Simulation summary

## ErWO$_4$Cl [#12], F replacing O (F$_\text{O}$)
the study of a defect in HSE06 (on r²SCAN's structures) results
remark: 4f levels left out
defect's acceptor level by HSE06, above the valence-band top: 3.96 eV
defect's deepest level by HSE06, from the nearer band edge: 1.37 eV
dopant donor level below the conduction-band bottom, by HSE06: 1.37 eV

## Pd$_6$P$_5$S$_7$ [#1]
r2SCAN results
formation energy: -0.46 eV/atom

## YBiO [P4/nmm]
r2SCAN results
magnetic moment: 0.00 μB/atom

## YPt$_5$Si(112) slab [#123]
r2SCAN results
surface energy: 1.73 J/m2

## La3Sc2Si3O9N3 [R-3c]
HSE06 results
magnetic moment: 0.00 μB/atom

## CaLa4CeNb6O24 [P-1]
r2SCAN results
volume: 13.6 Å³/atom

## SnSi$_2$Se$_4$S$_2$ [#72]
HSE06 results
calculated least direct gap: 3.00 eV
calculated band gap with spin-orbit coupling: 2.73 eV

## CaMgTe2 [R-3m]
r2SCAN results
magnetic moment: 0.00 μB/atom

## K$_2$SrAl$_4$Si$_4$(001) slab [#139]
RPBE results
adsorption energy of H by RPBE: 0.55 eV

## LiNi$_7$Mo$_8$O$_{32}$ [#5], element: Li
r2SCAN results
binding energy of the loosest Li atom: 5.06 eV
voltage for the loosest Li atom: 5.06 V
volume that the loosest Li atom takes up: 2.7 Å³
change of the cell's net moment with one Li atom removed: -1 μB

## InGa$_2$AlO$_6$(100) slab [#11]
r2SCAN results
surface energy: 0.54 J/m2

## SrCu$_2$Al [#166]
r2SCAN results
shear modulus: 29 GPa
Young's modulus: 76 GPa

## gallium sesquisulfide (Ga$_2$S$_3$) [#150]
vdW-DF3-opt2 results
volume: 21.1 Å³/atom
lab value: Ga2S3 (Cc): volume 21.34 Å³/atom (294 K, diffraction)

## Cd14SnSe16 [Cm]
r²SCAN+rVV10 results
volume: 28.4 Å³/atom

## TiTaB2 [Cmcm], dilute Cu solute
r2SCAN results
heat of solution of Cu: 1.55 eV
heat of solution of Cu at saturation: 1.81 eV
change of volume by one atom of Cu: 8.4 Å³
excess of the heat at saturation over that from the element: 0.26 eV

## MnFeB$_2$ [#26]
r2SCAN results
bulk modulus: 192 GPa

## Ti2GaSnC [R3m]
r2SCAN results
volume: 15.9 Å³/atom

## europium(II) metaborate (EuB$_2$O$_4$) [#14], neutral B vacancy defect (v$_\text{B}$)
r2SCAN results
change of the net moment by a vacancy: -3 μB

## TaNiGe [#62]
r2SCAN results
calculated band gap: 0.00 eV

## Pt2Mo-type VNi$_2$ [#71]
r2SCAN results
formation energy: -0.23 eV/atom

## orthorhombic zinc silicon nitride [#33], interstitial Zn (Zn$_\text{i}$)
the study of a defect (r²SCAN, against HSE06's band edges) results
defect's formation energy in mid-gap, under the growth that favours it: 5.10 eV
interstitial's formation energy in mid-gap, from its element: 5.10 eV

## CeRhPd6 [P4/mmm], interstitial C
r2SCAN results
binding energy of one added C atom: 0.11 eV
volume that one added C atom takes up: 7.5 Å³
change of the cell's net moment with one C atom added: -0.15 μB

## NdYZn2As2O2 [R3m]
r2SCAN results
remark: 4f moments left out
magnetic moment: 0.00 μB/atom

## RbLa$_4$Sb$_3$S$_2$ [#160]
r²SCAN+rVV10 results
formation energy: -1.75 eV/atom